DFT results

Calculations on Ba3Sc2O7 [I4/mmm] with MACE-MPA-0 (machine-learned potential) yield a bulk modulus of 94 GPa.
With HSE, we obtain for RuB [Immm, #71] a bulk modulus of 326 GPa. In the lab, RuB (P-6m2) shows a bulk modulus of 261 GPa (powder).
With GGA-PBEsol, we obtain for CoNi2Al3 [P-3m1] a bulk modulus of 179 GPa.
Calculations on Ni$_4$Sc$_8$CdLi$_3$ [I4/mmm, #139] with PET-OMat-S (machine-learned potential) yield a bulk modulus of 55 GPa.
With PET-MAD-S 1.6 (machine-learned potential), we obtain for W$_4$TiSi$_3$C$_8$ [P3m1, #156] a bulk modulus of 217 GPa.
With MACE-MPA-0 (machine-learned potential), we obtain for MnCs$_2$Cl$_4$ [I4/mmm, #139] (remark: not the ground state) a bulk modulus of 18 GPa.
With rev-vdW-DF2, we obtain for GaSbSe$_2$Te [P3m1, #156] a bulk modulus of 36 GPa.
Calculations on NbTi3P2 [I4mm] with r²SCAN yield a bulk modulus of 174 GPa.
With PET-MAD-S 1.6 (machine-learned potential), we obtain for PdRh$_2$La$_2$Ge$_3$ [Amm2, #38] a bulk modulus of 100 GPa.
Calculations on Pb$_3$SSe$_2$ [P$\bar{3}$m1, #164] with GGA-PBEsol yield a bulk modulus of 56 GPa.
With SevenNet-0 (machine-learned potential), we obtain for Au$_2$CaSrF$_8$ [I422, #97] a bulk modulus of 64 GPa.
With GGA-PBEsol, we obtain for Al$_2$NiIr$_2$MnNb$_2$ [P$\bar{4}$m2, #115] a bulk modulus of 235 GPa.